{"formula": "RbNiSbF₆", "sg": "P3, No. 143", "xc": "CHGNet 0.3.0 (machine-learned potential)", "K_0 [GPa]": 17}
{"formula": "BaSrTa₂O₆", "sg": "P4/mmm, No. 123", "xc": "DFT-PBEsol", "K_0 [GPa]": 197}
{"formula": "In₅Al₂Sb₇", "sg": "R3m, No. 160", "xc": "DFT-PBEsol", "K_0 [GPa]": 45}
{"formula": "rock-salt calcium selenide", "xc": "DFT-PBEsol", "K_0 [GPa]": 52, "measured": "bulk modulus 51 GPa (equation of state)"}
{"formula": "Hf₂Ru₆B", "sg": "Fm-3m, No. 225", "xc": "DFT-HSE06", "K_0 [GPa]": 268}
{"formula": "NbRhSn half-Heusler", "xc": "DFT-PBEsol", "K_0 [GPa]": 174}
{"formula": "BaZrAs₂O₈", "sg": "P-3m1, No. 164", "xc": "SevenNet-l3i5 (machine-learned potential)", "K_0 [GPa]": 56}
{"formula": "Ag₂TeI₆", "sg": "R-3, No. 148", "xc": "rVV10", "K_0 [GPa]": 21}
{"formula": "chalcopyrite AgGaSe2", "sg": "I-42d", "xc": "DFT-PBEsol", "K_0 [GPa]": 60, "measured": "bulk modulus 59.8 GPa (chalcopyrite)"}
{"formula": "In₅N₂P₂As", "sg": "Imm2, No. 44", "xc": "DFT-PBEsol", "K_0 [GPa]": 83}
{"formula": "HfNi2Cu", "sg": "I-4m2", "xc": "SevenNet-l3i5 (machine-learned potential)", "K_0 [GPa]": 178}
{"formula": "HfIrGe₂", "sg": "P4/nmm, No. 129", "xc": "PET-OMat-S (machine-learned potential)", "K_0 [GPa]": 130}